Within HSE06@PBE, a nanosheet of SnZrN<sub>2</sub>Cl<sub>2</sub> (in-plane ε<sub>xx</sub> = ε<sub>yy</sub> = +1%) is found to have an electron affinity of 5.21 eV.
tetragonal TiNdO<sub>2</sub>S in P4/mmm, #123 was studied in MACE-MPA-0 (machine-learned potential), where its shear modulus (VRH average) equals 46.09 GPa, its Hill-averaged Young's modulus equals 125.0 GPa, its elastic constant C<sub>11</sub> equals 237.7 GPa, its elastic constant C<sub>12</sub> equals 151.8 GPa, its elastic constant C<sub>13</sub> equals 79.65 GPa and its elastic constant C<sub>33</sub> equals 218.5 GPa.
Within vdW-DF-cx, tetragonal Ga<sub>3</sub>In<sub>2</sub>Sb<sub>5</sub> in I-4m2, #119 ((001) plane strained biaxially by +0.8%) is found to have a volume of 32.2 Å³ per atom.
Experimentally, AuY (Pm-3m) has a melting point of 1873 K (B2). B2 AuY in Pm-3m, #221 was studied in DFT-PBEsol, where its elastic constant C<sub>44</sub> equals 37.76 GPa, its m.p. equals 1792 K, its Poisson's ratio (Voigt–Reuss–Hill average) equals 0.335, its aggregate compressional wave velocity V<sub>P</sub> equals 3.670 km/s, its S-wave velocity of the polycrystalline material equals 1.830 km/s and its elastic-constant Debye temperature T<sub>D</sub> equals 216.9 K.
cubic In<sub>4</sub>ZnCdO<sub>8</sub> in F-43m, #216 was studied in SevenNet-0 (machine-learned potential) (remark: without LO-TO splitting), where its highest phonon wavenumber at q = 0 (without LO–TO splitting) equals 587 cm⁻¹.
Within DFT-PBEsol, hexagonal Cr<sub>2</sub>SbTe in P-6m2, #187 is found to have a magnetic moment of 1.51 Bohr magnetons per atom.
monoclinic VGdO<sub>3</sub> in P2<sub>1</sub>/c, #14 was studied in PBE+U, where its magnetic moment equals 0.00 Bohr magnetons per atom.
hexagonal MoTaN<sub>2</sub> in P-6m2, #187 was studied in SevenNet-0 (machine-learned potential) (remark: doubtful: it relaxed to a cell whose proportions differ from the given one's by over 8%; without LO-TO splitting), where its highest phonon wavenumber at q = 0 (without LO–TO splitting) equals 575 cm⁻¹.
Rb2Se3 in Cmc21 was studied in DFT-PBEsol, where its longest Rb bond length in the first coordination shell equals 3.935 angstrom.
BaCdFeH6 in F-43m was studied in DFT-PBEsol, where its density ρ equals 5.420 g/cm3, its mean distance to the closest neighbouring atom equals 1.808 angstrom, its unit-cell edge length a equals 7.255 angstrom and its average Cd-site bond length (12 nearest neighbors) equals 2.575 angstrom.
Experimentally, unstrained Ti3C2Ge (MAX phase, P63/mmc) has a band gap of 0 eV (a metal, no gap). 312 MAX phase Ti<sub>3</sub>C<sub>2</sub>Ge ((0001) plane strained biaxially by +1.5%) was studied in DFT-PBEsol, where its theoretical band gap equals 0.00 eV.
Within DFT-HSE06, rhombohedral Al<sub>2</sub>LuLaO<sub>6</sub> in R32, #155 is found to have a theoretical band gap of 6.60 eV.
Within PET-OMat-S (machine-learned potential), rhombohedral SnSi<sub>4</sub>CGe<sub>4</sub> in R3m, #160 is found to have an elastic constant C<sub>44</sub> of 37.78 GPa, a Poisson's ratio (Voigt–Reuss–Hill average) of 0.282, a calculated Vickers hardness (empirical relation) of 5.443 GPa, an aggregate compressional wave velocity V<sub>P</sub> of 5.281 km/s, a S-wave velocity of the polycrystalline material of 2.910 km/s and an elastic-constant Debye temperature T<sub>D</sub> of 351.0 K.
trigonal SnC<sub>2</sub>Si<sub>9</sub> in P3, #143 ((0001) plane strained biaxially by +2%) was studied in DFT-PBE, where its theoretical min. direct gap equals 1.222 eV.
Within DFT-PBE, monoclinic CuSc<sub>2</sub>KO<sub>4</sub> in C2/m, #12 (at a pressure of 2 GPa) is found to have a volume of 13.6 Å³ per atom.
orthorhombic Ge<sub>2</sub>S<sub>3</sub>Te in Ima2, #46 was studied in MACE-MPA-0 (machine-learned potential), where its E<sub>form</sub> equals -0.09 eV atom⁻¹.
Within PET-MAD-S 1.6 (machine-learned potential), TaPtGe in P4/nmm (at 4 GPa) is found to have a volume of 16.5 Å³ per atom.
HfZr2N3 in P2/m (+1.5% biaxial strain in the (001) plane, other dimensions held) was studied in DFT-PBE, where its DOS within ~0.4 eV of E<sub>F</sub> equals 0.337 states/eV per atom, its ΔE vs. the undeformed cell equals 9.547 meV per atom and its mean in-plane stress σ<sub>∥</sub> (positive = tensile) equals 8.158 GPa.
Within DFT (LDA), a nanosheet of GaTlSe<sub>2</sub> (remark: doubtful) is found to have an electron affinity of 4.43 eV.
As measured, AgLi (Pm-3m) has a volume of 15.90 Å³/atom (diffraction). Within vdW-DF-C09, CsCl-type AgLi in Pm-3m, #221 is found to have a volume of 15.0 Å³ per atom.
Within HSE03, AuScSe2 in P3m1 is found to have a theoretical min. direct gap of 0.595 eV.
Within DFT-r2SCAN, rhombohedral Cu<sub>4</sub>Pt in R-3m, #166 ((0001) plane strained biaxially by +1%) is found to have a (0001) out-of-plane strain of -0.816 %.
Within DFT-PBEsol, tetragonal CuCoTi<sub>2</sub> in P4/mmm, #123 is found to have a unit-cell edge length a of 4.245 angstrom, a lattice constant c of 2.936 angstrom, a density ρ of 6.848 g/cm3 and a mean distance to the closest neighbouring atom of 2.581 angstrom.
Within DFT-PBE, rhombohedral SnZn<sub>2</sub>GeO<sub>6</sub> in R3, #146 ((0001) plane strained biaxially by +0.75%) is found to have a unit-cell edge length a of 5.254 angstrom, a lattice constant c of 13.68 angstrom, a density ρ of 6.371 g/cm3, a mean distance to the closest neighbouring atom of 1.972 angstrom, a minimum first-shell coordination distance d<sub>min</sub> of Zn of 2.009 angstrom and a longest Zn bond length in the first coordination shell of 2.028 angstrom.